Ni(NH₃)₂Br₂ (space group No. 44) / r2SCAN+rVV10 / calculated energy gap: 1.71 eV
AgRhF₆ (space group No. 148) / r2SCAN+rVV10 (remark: the magnetic order is undecided) / maximum local magnetic moment: 0.66 μB / magnetization: 0.23 T / absolute value of the spin polarization at E_F: 100 % / energy by which FM order is favored over the best competing order: 0.0 meV per magnetic atom
W2CrB5 (space group Amm2) / r²SCAN / mass per unit volume: 10.97 g/cc / crystal binding energy relative to isolated atoms: 6.58 eV/atom / DOS at the Fermi level: 0.21 per eV per atom
Rb3InV2O8 (space group P-3m1), gap: HSE06, wavelength: 589, thickness: 500 / an independent-particle absorption spectrum (r2SCAN, shifted to HSE06's gap) / Abbe no.: 30.6
Li₂BaAs₂ (space group No. 139) / DD-RSH-CAM with spin-orbit coupling / offset of the lowest direct gap above the band gap calculated with DD-RSH-CAM: 0.25 eV
YHg₂ (space group No. 191) / GGA-PBE / formation energy: -0.43 eV/atom
Y₂MnCrO₆ (space group No. 14) / r2SCAN+U / mass per unit volume: 5.70 g/cc
FeGeF₈ (space group No. 12) / HSE / lowering of the HSE06 energy gap when all spins are set parallel: 0.65 eV / FM-state bandgap (HSE06): 2.59 eV
half-Heusler VNiSb, transition: Curie / r2SCAN linear response, mean field / MFA Curie temperature from linear-response J_ij: 875 K
SrCaSn (space group No. 62) / HSE / calculated energy gap: 0.67 eV
Rb2V2HCl5 (space group Amm2) / r2SCAN+U+rVV10 / maximum local magnetic moment: 2.42 μB / magnetization: 0.00 T
ordered Na₀.₅Li₀.₅TaS₂ (space group No. 164) / r²SCAN / net spin moment: 0.00 μB/atom
W₂B (space group No. 140) / GGA-PBE / mass per unit volume: 16.86 g/cc / formation energy ΔE_cp relative to the most competing phases: -15 meV atom⁻¹ / crystal binding energy relative to isolated atoms: 7.94 eV/atom / DOS at the Fermi level: 0.60 per eV per atom [lab value: density 17.09 g/cm³ (tetragonal, theoretical (X-ray) density)]
NaTaF₆ (space group No. 225) / GGA-PBE / formation energy: -3.25 eV/atom
CoTi₄S₈ (space group No. 12), double counting: fixed, kelvin: 600 / PBEsol+DMFT at 600 K with a fixed double counting, paramagnetic / paramagnetic DMFT band gap: 0.0 eV / largest long-lived local moment along one axis in paramagnetic DMFT: 1.4 μB / largest equal-time local moment along one axis in DMFT: 1.78 μB
K₂LiGaN₂ (space group No. 72) / r²SCAN / formation energy: -0.26 eV/atom
CaZr(BO₃)₂ (space group No. 176) / r²SCAN / mass per unit volume: 3.59 g/cc / formation energy ΔE_cp relative to the most competing phases: 27 meV atom⁻¹ / crystal binding energy relative to isolated atoms: 6.87 eV/atom
CuNi₄O₈ (space group No. 8) / r2SCAN+U / Li intercalation capacity: 122 mAh/g / average Li intercalation voltage: 3.61 V
CoF (space group No. 225) / r2SCAN+U / mass per unit volume: 5.71 g/cc / formation energy ΔE_cp relative to the most competing phases: 753 meV atom⁻¹ / DOS at the Fermi level: 0.42 per eV per atom
Li₄CuAlSe₄ (space group No. 121) / r2SCANh / formation energy: -1.12 eV/atom
Tl₂SbAsO₆ (space group No. 163) / r²SCAN / net spin moment: 0.00 μB/atom
MgAuGa (space group No. 189) / GGA-PBE / volume: 18.4 Å³/atom [lab value: volume 17.62 Å³/atom (296 K, diffraction)]
BiInO₃ (space group No. 33) / HSE / calculated minimum direct band gap: 4.31 eV
Rb2AgBrF8 (space group Immm) / r²SCAN / formation energy: -1.83 eV/atom